First-principles data

Measurements on BiI3 (R-3) find a volume of 42.23 Å³/atom (diffraction). Within DFT-PBE, bismuth iodide (P4_22_12, #94) is found to have a volume of 42.2 Å³/atom.
Measurements on BiSeI (Pnma) find a volume of 32.34 Å³/atom (293 K, diffraction). Within HSE06+D3, bismuth selenoiodide (R3m, #160) is found to have a volume of 32.9 Å³/atom.
Gd11CuSiS15 (P1) was studied in DFT (r2SCAN), where its volume equals 21.5 Å³/atom.
LiMnO4Ru (Imma, #74) was studied in r2SCAN+U, where its volume equals 10.7 Å³/atom.
Experimentally, Ba2H3NO6 (P-62m) has a volume of 13.09 Å³/atom (150 K, diffraction). Ba2H3NO6 (P-62m, #189) was studied in DFT-PBE, where its volume equals 13.7 Å³/atom.
In experiments on CuNaTe (P4/nmm), the volume is 22.73 Å³/atom (diffraction). Within DFT-PBE, CuNaTe (P4/nmm, #129) is found to have a volume of 23.1 Å³/atom.
Within r2SCAN+rVV10, ordered Ga0.5Al0.5F2 (P4/mbm, #127) is found to have a volume of 12.7 Å³/atom.
In experiments on AuGdPb (F-43m), the volume is 25.91 Å³/atom (diffraction). Within DFT-PBE, half-Heusler AuGdPb is found to have a volume of 27.5 Å³/atom.
Pt3Th7 (P6_3mc, #186) was studied in DFT (r2SCAN), where its volume equals 28.3 Å³/atom.
C4Ca (R-3m, #166) was studied in r2SCAN+rVV10, where its volume equals 12.9 Å³/atom.
Ca3CdIn2Rh4 (P-1, #2) (spin-unpolarized) was studied in DFT (r2SCAN), where its volume equals 21.4 Å³/atom.
Within DFT (r2SCAN), CuZnP (F-43m) is found to have a volume of 14.9 Å³/atom.
Within DFT (r2SCAN), B4GdRu (Cmmm, #65) is found to have a volume of 10.3 Å³/atom.
Experiment gives TlU2Se6 (Immm) a volume of 26.97 Å³/atom (100 K, diffraction). TlU2Se6 (Immm) was studied in DFT (r2SCAN), where its volume equals 27.8 Å³/atom.
Within DFT-PBE, copper manganese antimonide (P4/nmm, #129) is found to have a volume of 17.6 Å³/atom.
MoNaO6Os (P3, #143) was studied in r2SCAN+U, where its volume equals 13.0 Å³/atom.